Calculated properties

[DFT (PBEsol)] SrPb2Bi (space group P4/mmm), +0.8% equibiaxial strain in (110): a-axis length = 4.901 Å, unit-cell parameter c = 5.147 Å, ρ_calc = 9.551 g/cc, average nearest-neighbor distance ⟨dNN⟩ = 3.443 Å, min. Sr–1NN distance = 3.443 Å, distance from strontium to the furthest atom in its first coordination sphere = 3.554 Å
[HSEsol] NbRuPdCu (space group Pmmm): mean atomic volume = 14 A^3/atom
[PET-OMat-S+D3(BJ) (machine-learned potential)] ZnIn3AsTe4 (space group P1): mean atomic volume = 32 A^3/atom
[DFT (PBEsol)] ordered Ge0.4Si0.6 (space group R-3m) (remark: doubtful): c-axis κ_lat at 300 K = 44.84 W/mK
[PET-OMat-S (machine-learned potential)] Mn2FeB2 (space group Cmmm): lowest Γ-point phonon frequency excluding acoustic modes (imaginary reported as negative) = 216.5 cm^-1
[HSE06 hybrid DFT] ordered Zr0.5Ti0.5CuSi2 (space group P4mm): calculated bandgap energy = 0.0 eV
[HSE06 hybrid DFT] KYSTe (space group R3m): calculated lowest direct bandgap = 2.988 eV
[SevenNet-0 (machine-learned potential)] Ge5Si2C (space group P3m1), +1.5% [11-20] uniaxial strain: mean atomic volume = 20 A^3/atom
[r2SCAN meta-GGA] HgInCl (space group F-43m): formation energy = -0.5 eV atom⁻¹
[r2SCAN+D3(BJ)] ZrSnTi2Te8 (space group C2/m): formation energy = -0.7 eV atom⁻¹
[HSE06 hybrid DFT] Al7P2As3N2 (space group R3m): mean atomic volume = 18 A^3/atom
[HSE06 hybrid DFT] Li2CdCl2Br2 (space group Cmmm): Debye temperature (elastic) = 180.4 K
[DFT (PBEsol)] TaNbMo (space group I4/mmm): mean atomic volume = 17 A^3/atom
[HSE06 hybrid DFT] Cd3HgSTe3 (space group Pm), at 3 GPa: calculated lowest direct bandgap = 1.038 eV
[r2SCAN+D3(BJ)] SrCaLi2HfSe5 (space group Cm): average electron effective mass = 0.42 m_0
[DD-RSH-CAM] AsSeCl (space group P2_1/m): calculated bandgap energy = 1.7 eV
[HSE06 hybrid DFT] NaCuC2 (space group P4/mmm) (remark: without LO-TO splitting): highest phonon wavenumber at q = 0 (without LO–TO splitting) = 2043 cm^-1
[PET-OMAD-S (machine-learned potential)] TiAuZnGa (space group Pmmm) (remark: without LO-TO splitting): highest phonon wavenumber at q = 0 (without LO–TO splitting) = 264 cm^-1
[HSE06 hybrid DFT] digold sulfide (space group Pn-3m), at 4 gigapascals: mean atomic volume = 24 A^3/atom; vs measured: Au2S (Pn-3m) at ambient pressure: volume = 21.09 Å³/atom (diffraction)
[evGW0@r2SCAN] ordered Sn0.25Ge0.75S2 (space group P-4), cell parameters taken from SnGe3Se8: calculated bandgap energy = 4.0 eV
[HSE06 hybrid DFT] MgZn2O3 (space group I-4m2): calculated lowest direct bandgap = 3.037 eV; vs measured: MgZn2O3 (alloy, P63mc): band gap = 3.99 eV (film, optical transmission)
[HSE06 hybrid DFT] TaMo5 (space group Cmmm), +2% equibiaxial strain in (001): mean atomic volume = 16 A^3/atom
[Stillinger-Weber (force field)] Cd4Zn2SeS3Te2 (space group C2), -4.5% equibiaxial strain in (001): elastic strain energy = 30.97 meV per atom, avg. in-plane stress (+ = tension) = -4.500 GPa
[HISS] Na2Ga2O2SSe (space group Pm), +1% equibiaxial strain in (001): calculated lowest direct bandgap = 4.109 eV